Simulation summary

[r2SCAN] SrGa2SnO6 (space group R-3, No. 148): mh (∥ ab) = 2.8 mₑ, hole effective mass along the c axis = 26 mₑ
[HSE06] RbCuInBr6 (space group P1, No. 1): highest Cu on-site moment magnitude within atom-centered spheres = 0.57 Bohr magnetons
[HSE06] Cs3Na(CO3)2 (space group P-3m1): calculated smallest valence-to-conduction band separation at the same k-point = 5.14 eV, calculated Eg (with SOC) = 5.14 eV
[r2SCAN] AgFe2S3 (space group P21/c, No. 14): elastic tensor component C46 = -3.6 GPa
[r2SCAN] WNi6Rh2 (space group C2/m, No. 12): N_5d(EF) of W in states/(eV·W atom) = 0.54, N_3d(EF) of Ni in states/(eV·Ni atom) = 0.95, N_4d(EF) of Rh in states/(eV·Rh atom) = 0.65
[r2SCAN+rVV10] SrCuBiAs (space group P4/nmm): ε1 at 633 nm = -2.4, imaginary relative permittivity (2nk) at 633 nm = 2.2
[r2SCAN] PbAu2F8 (space group I422, No. 97): average volume of lead atoms by Bader partitioning = 20.4 Å^3, average volume of gold atoms by Bader partitioning = 17.4 Å^3, average volume of fluorine atoms by Bader partitioning = 15.1 Å^3
[r2SCAN] EuH2 (space group P63/mmc, No. 194): shear modulus G = 31.5 GPa, Young's modulus of elasticity = 78.1 GPa, transverse contraction ratio = 0.24, mass per unit volume = 6.78 g/cm3, bulk modulus = 48.0 GPa, universal anisotropy index A^U = 0.28; vs observed: EuH2 (Pnma): bulk modulus = 39.9 GPa (powder, compression in helium)